First-principles data

1. lithium manganese sulfide LiMn2S4 (space group Fd-3m, No. 227), uniaxial [110] strain of -2.25%, laterally clamped: PBE net magnetic moment 0.72 μB per atom
2. Co3BAsO7 (space group Cm, No. 8): r2SCAN net magnetic moment 0.00 μB per atom
3. manganese telluride MnTe (space group P6_3/mmc, No. 194), [0001]–[1-100] shear strain: +0.75%: LDA (VWN) net magnetic moment 0.00 μB per atom
4. sodium manganese nickel oxide Na2MnNiO4 (space group I-4m2, No. 119): PBEsol net magnetic moment 0.41 μB per atom
5. zirconium vanadium sulfide ZrVS4 (space group Pc, No. 7), ferromagnetic configuration: r2SCAN net magnetic moment 0.17 μB per atom
6. strontium iron tantalum oxide Sr2FeTaO6 (space group P4/mmm, No. 123): LAK net magnetic moment 0.49 μB per atom
7. Ag3Cr2NiO6 (space group C2/m): PBE+U net magnetic moment 0.58 μB per atom
8. VMoO5 (space group P4/n), +3.6% shear strain between [001] and [110]: LDA net magnetic moment 0.10 μB per atom
9. titanium vanadium tin selenide Ti2VSnSe8 (space group P-3m1, No. 164): LDA (VWN) net magnetic moment 0.09 μB per atom
10. barium chromium oxide BaCr4O8 (space group R-3, No. 148): r2SCAN net magnetic moment 0.77 μB per atom
11. CsCl-type VFe, -1% (001) biaxial strain: revPBE net magnetic moment 0.40 μB per atom [measured: unstrained VFe (Pm-3m): saturation moment per atom 0.41 μB (saturation magnetisation)]
12. gamma′-Fe4C, +1.6% [110] uniaxial strain: AM05 net magnetic moment 1.61 μB per atom
13. strontium manganese nickel fluoride Sr2Mn2Ni5F18 (space group P-1, No. 2): PBE+U net magnetic moment 0.15 μB per atom
14. tin rhenium selenide SnReSe4 (space group P-3m1, No. 164), 2 GPa: LDA net magnetic moment 0.13 μB per atom
15. intermetallic MnFePtPd (space group Pmmm, No. 47), at the lattice parameters of MnFePtNi: WC net magnetic moment 1.64 μB per atom
16. MnPdNi2 (space group Pmmm): r2SCAN net magnetic moment 0.00 μB per atom